Calculated properties

r2SCAN meta-GGA predicts that KPt2In6Ga3 (P6/mmm) has a volume of 22.8 Å³/atom. r2SCAN meta-GGA gives C1 Cd6 Sc2 Sn1 (R3m, no. 160) a volume of 20.9 Å³/atom. r2SCAN+rVV10 gives N1 Na1 O2 W1 (P212121, no. 19) a volume of 11.5 Å³/atom. r2SCAN meta-GGA gives Ti3In (Pm-3m) (no spin) a volume of 17.9 Å³/atom. r2SCAN+rVV10 gives B3 Be2 O24 P7 (C222, no. 21) a volume of 13.8 Å³/atom. r2SCAN+rVV10 gives germanium dioxide (Ama2, no. 40) a volume of 15.8 Å³/atom. Experimentally, GeO2 (P42/mnm) has a volume of 9.22 Å³/atom (diffraction). HSE06+D3 predicts that SbAsO3 (Pc) has a volume of 16.0 Å³/atom. In the lab, SbAsO3 (P21/c) shows a volume of 16.22 Å³/atom (diffraction). r2SCAN+rVV10 predicts that KGeBrF2 (Cmcm) has a volume of 19.9 Å³/atom. HSE06 hybrid DFT predicts that Ge1 O6 Sb1 Y1 (R3, no. 146) has a volume of 13.0 Å³/atom. r2SCAN+rVV10 gives ScTi2AlC (P4/mmm) a volume of 15.5 Å³/atom. r2SCAN+rVV10 predicts that copper(II) selenide (Pa-3, no. 205) has a volume of 18.2 Å³/atom. In experiments on CuSe (P63/mmc), the volume is 19.31 Å³/atom (diffraction). r2SCAN meta-GGA gives Rh2 Si2 Ta1 W1 (P21/m, no. 11) a volume of 14.2 Å³/atom. r2SCAN meta-GGA predicts that B1 Be2 Cu1 S4 (Pmc21, no. 26) has a volume of 14.3 Å³/atom. r2SCAN+rVV10 predicts that niobium dioxide bromide (P4/nmm, no. 129) has a volume of 20.6 Å³/atom. r2SCAN+rVV10 predicts that I2 Nb1 Te2 Zr1 (Imm2, no. 44) has a volume of 30.9 Å³/atom. r2SCAN meta-GGA gives Cu1 Mg2 (Fddd, no. 70) a volume of 17.7 Å³/atom. In experiments on Cu1 Mg2 (Fddd), the volume is 18.22 Å³/atom (diffraction). HSE06 hybrid DFT gives Hg1 O2 Rb2 (I4/mmm, no. 139) a volume of 24.9 Å³/atom. Experiment gives Hg1 O2 Rb2 (I4/mmm) a volume of 24.39 Å³/atom (diffraction). r2SCAN meta-GGA gives LuMg2Ga2 (I4/mmm) a volume of 20.5 Å³/atom. r2SCAN meta-GGA gives Ac2Th2O6Te (I4/mmm) a volume of 18.9 Å³/atom. DFT (PBEsol) gives L10 CuAu (P4/mmm, no. 123) a volume of 14.2 Å³/atom. As measured, CuAu (P4/mmm) has a volume of 14.39 Å³/atom (diffraction). r2SCAN meta-GGA gives Ca3 Co4 Si4 (I-43m, no. 217) a volume of 16.2 Å³/atom. r2SCAN+rVV10 gives MgAl2Se2S2 (R-3m) a volume of 22.4 Å³/atom. r2SCAN+rVV10 gives N2 Na1 Nb1 (Cm, no. 8) a volume of 11.9 Å³/atom. r2SCAN meta-GGA predicts that Al4 Pt4 Si3 (P-43m, no. 215) has a volume of 17.7 Å³/atom. r2SCAN meta-GGA predicts that Al5 Ba5 Pb1 (P-6m2, no. 187) has a volume of 32.8 Å³/atom. r2SCAN+rVV10 gives Br4 Cu3 Rb1 (R32, no. 155) a volume of 25.5 Å³/atom. r2SCAN meta-GGA gives TaZn2 (Fd-3m) a volume of 14.6 Å³/atom. r2SCAN meta-GGA predicts that As2 C2 Ti1 V3 (P3m1, no. 156) has a volume of 12.1 Å³/atom. r2SCAN meta-GGA gives S3 V1 (Ama2, no. 40) a volume of 25.8 Å³/atom. r2SCAN meta-GGA gives Ag1 S2 (Pnnm, no. 58) a volume of 20.1 Å³/atom. DFT (PBEsol) gives CrB-type ThCo a volume of 19.7 Å³/atom. In experiments on it, the volume is 21.16 Å³/atom (diffraction). r2SCAN meta-GGA gives Be1 I6 Rb2 Sr1 (Pnma, no. 62) a volume of 48.5 Å³/atom.